DFT results

With DFT-PBE, we obtain for Ca substituting for Li in LiC in Immm (under -1% of biaxial strain in the (001) plane, 1 in 32) a lattice constant a of 3.592 Å, a lattice constant b of 4.782 Å, a lattice constant c of 5.485 Å, a mean distance from the doped site to its 7 nearest neighbours of 2.532 Å and a change in volume per atom of 1.816 %.
Calculations on 2H-GaS with HSE06@PBE yield a theoretical smallest direct gap of 2.447 eV. Experimentally, GaS (P63/mmc) has a smallest direct gap of 3.05 eV (hexagonal).
Calculations on a (010) slab of beta-P2W (film 5.6 angstroms in thickness) with DFT-PBE yield a work function of 5.05 eV.
Calculations on a slab cut parallel to the (001) plane of SeSn (~12 Å thick, outermost Se replaced by S) with rev-vdW-DF2 yield an ionization energy of 4.53 eV.
Calculations on a (001) slab of Al2Cu in P2/m (film 13.1 angstroms in thickness) with r²SCAN+rVV10 (remark: doubtful: it includes the strain energy of another functional's geometry) yield a surface energy of 1.19 J/m².
With DFT-HSE06, we obtain for a neutral vacancy on the gallium sublattice (site 2 of 3) in Al2Ga5Sb7 in Imm2 (periodic cell with 28 atoms) (remark: doubtful) a net spin moment of the cell of 0.251 μB and a largest spin moment on one atom of 0.045 μB.
Calculations on Cd3SSe3Te2Zn3 in Cm with DFT-r2SCAN (remark: doubtful: it includes the strain energy of another functional's geometry) yield a formation energy of -0.72 eV per atom.
Calculations on neutral antisite titanium on the hafnium sublattice in ordered Hf0.5Ti0.5S2 in Pc (periodic cell with 24 atoms) with DFT-PBE yield a mean outward shift of the defect site's first shell of neighbours of -0.060 Å and a largest shift of a host atom of 0.090 Å.
Calculations on a neutral vacancy on the phosphorus sublattice (site 1 of 2) in ordered AlP0.4As0.6 in R3m (periodic cell with 40 atoms) with DFT-r2SCAN (remark: doubtful: the moment doesn't fit the electron count, so bands are partly filled on this k-mesh) yield a net spin moment of the cell of 0.778 μB and a largest spin moment on one atom of 0.054 μB.
With DFT-PBE, we obtain for Si substituting for N in Ga4PN3 in P-43m (1 in 12) a substitution energy of 2.25 eV.
Calculations on a neutral Li interstitial in SnSiO4 in Cmmm (24-atom cell) with DFT-PBEsol yield a theoretical widest gap near the Fermi level of 2.151 eV and a theoretical gap between filled and empty levels of 0.000 eV.
Calculations on a slab cut parallel to the (11-20) plane of AsNi (~7 Å thick) with revPBE yield a work function of 4.78 eV.
With DFT (LDA), we obtain for a (010) slab of oP10-B4Fe (film 7.9 angstroms in thickness) a work function of 6.01 eV.
Calculations on a (100) slab of CN5Ti6 in C2/m (film 4.5 angstroms in thickness) with DFT-PBEsol yield a work function of 3.01 eV.
Calculations on a 2D sheet of BiSbSeTe2 in R3m (3-layer) with r²SCAN+rVV10 yield a theoretical band gap of 0.40 eV.
With DFT-PBE, we obtain for the (010) surface of SnGeSi in Cm (6.3 Å film, hydrogen-capped) a theoretical smallest direct gap of 1.437 eV.
Calculations on N substituting for O (4-fold site) in RhAlO3 in P63/mmc (5.56% N) with LAK yield a theoretical widest gap near the Fermi level of 1.567 eV and a theoretical gap between filled and empty levels of 0.340 eV.
Calculations on CaF2-type NiSi2 with DFT (LDA) yield a density of states within about 0.2 eV of the Fermi level of 0.295 states/eV per atom and a mean Fermi velocity of 6.831 10⁵ m/s.
Calculations on a (11-20) slab of CoPd in R-3m (film 7.9 angstroms in thickness) with DFT-PBEsol yield a mean distance to the nearest neighbour of 2.477 Å, a distance between the film's outermost nuclei of 6.735 Å and a shortest distance between two atoms of 2.356 Å.
Calculations on a (001) slab of CHfN2Zr2 in Immm (film 19.6 angstroms in thickness) with DFT-PBE yield a surface energy of 2.25 J/m².
Calculations on Nb substituting for Zr in ZrCuSiAs in P4/nmm (1 in 8) with WC (remark: doubtful: it includes the strain energy of another functional's geometry) yield a substitution energy of 1.29 eV.
Calculations on a (010) slab of ordered Al0.75In0.25N in Cm (film 6.4 angstroms in thickness) with vdW-DF-cx yield an ionization energy of 5.56 eV.
Calculations on a (11-20) slab of ordered Cd0.5Mg0.5Te in P3m1 (film 11.4 angstroms in thickness) with DFT (LDA) yield a surface energy of 0.38 J/m².
With DFT-PBE, we obtain for ordered ZnGe0.5Si0.5N2 in Pc a volume of 11.1 Å³ per atom.
Calculations on a (110) slab of IrRuSi2 in P4/mmm (film 10.5 angstroms in thickness) with DFT-PBEsol yield a surface energy of 0.84 J/m².
With DFT-PBE, we obtain for platinum incorporated on the nickel sublattice in FeNi4 in C2/m (site fraction 1/24) a lattice constant a of 7.950 Å, a lattice constant b of 3.562 Å, a lattice constant c of 5.619 Å, a mean distance from the doped site to its 12 nearest neighbours of 2.565 Å and a change in volume per atom of 1.730 %.
With DFT-PBE, we obtain for CTa2 in P-31m a formation energy of -0.61 eV per atom. Experimentally, CTa2 (P-3m1) has a formation enthalpy of -200 kJ/mol (give or take 0.033, derived from data at 1,740 to 1,900 K, at 298 K, from equilibrium pressures of CO).
With DFT (LDA), we obtain for ordered In0.5Al0.25Ga0.25S0.375Se0.625 in Pm a formation energy of -0.64 eV per atom.
Calculations on cubic Cl3CsHg with DFT (LDA) (remark: doubtful) yield a shear modulus (Hill average) of 15.06 GPa, a Young's modulus (Hill average) of 40.33 GPa, an elastic constant C11 of 72.97 GPa, an elastic constant C12 of 26.13 GPa, an elastic constant C44 of 11.12 GPa and a Poisson's ratio (Hill average) of 0.339.
Calculations on neutral interstitial potassium in ordered K0.5Na0.5SbO3 in R3 (periodic cell with 30 atoms) with DFT-PBE yield a largest shift of a host atom of 2.136 Å.
Calculations on a (010) slab of 2-MnP4 (film 10.8 angstroms in thickness) with PBE+U (remark: doubtful) yield a work function of 5.32 eV.
Calculations on gallium incorporated on the zinc sublattice in Al5Zn2 in C2/m (+1.5% biaxial strain in the (001) plane (cubic {311}), 1 in 10 substituted) with PET-OMAD-S (machine-learned potential) yield a substitution energy of -0.06 eV.